| formula | symmetry | case | method | remark | result | lab value |
|---|---|---|---|---|---|---|
| (1 0 0) dittmarite-type KH₂NiPO₅ surface | - | thickness t = 5.5 Å | HSE | - | largest spin moment on one atom 1.706 μB | - |
| (1 0 0) tetragonal KNaGdTaO₅ surface | P4/nmm | thickness t = 8.5 Å | r²SCAN | - | largest spin moment on one atom 6.939 μB | - |
| monoclinic Cs₄CrSe₃S | Cm | - | r²SCAN | - | largest spin moment on one atom 2.212 μB; energy of mixing from Cs4CrSe4 and Cs4CrS4 in the I-42m structure 0.358 meV/atom | - |
| (1 0 0) melilite-type Ba₂CuGe₂O₇ surface | - | thickness t = 12.7 Å | HSE | - | largest spin moment on one atom 0.781 μB | - |
| tetragonal Ba₃Hf₂O₇ | I4/mmm | substitutional vanadium on the hafnium site, 1 out of 4 | GGA-PBEsol | - | largest spin moment on one atom 0.919 μB | - |
| CuSiO3 | Pmma | - | LC-ωPBE | not the ground state | largest spin moment on one atom 0.741 μB | - |
| (1 0 0) CuMoO₄-III surface | - | thickness t = 4.6 Å | HSE | not the ground state | largest spin moment on one atom 0.367 μB | - |
| monoclinic Gd₂TaNbO₈ | P2 | - | HSE | - | largest spin moment on one atom 6.843 μB | - |
| rhombohedral La₃MoO₆ | R-3 | - | AM05 | not the ground state | largest spin moment on one atom 2.368 μB | - |
| monoclinic V₂SnPtS₇Te | Cm | - | HSE | - | largest spin moment on one atom 1.583 μB | - |
| rhombohedral Rb₂MnHgCl₆ | R-3 | - | r²SCAN | not the ground state | largest spin moment on one atom 4.518 μB | - |
| triclinic NiV₂F₁₂ | P-1 | atomically thin sheet, 2-layer | LDA+U | - | largest spin moment on one atom 1.759 μB | - |
| orthorhombic FeF₂ | Pbcn | - | r²SCAN | not the ground state | largest spin moment on one atom 3.626 μB | FeF2 (P42/mnm): ordered moment = 4.05 μB (for Fe, at a low temperature) |
| CsRbLiDyBr6 | Pmmm | - | HSE | - | largest spin moment on one atom 4.979 μB | - |
| monoclinic Ca₃CuRhO₆ | C2/c | - | r²SCAN | doubtful: the moment doesn't fit the electron count, so bands are partly filled on this k-mesh | largest spin moment on one atom 0.228 μB | - |
| triclinic AgNiSO₄F | P-1 | neutral fluorine vacancy defect, supercell of 32 atoms | GGA-PBEsol | doubtful | largest spin moment on one atom 1.585 μB | - |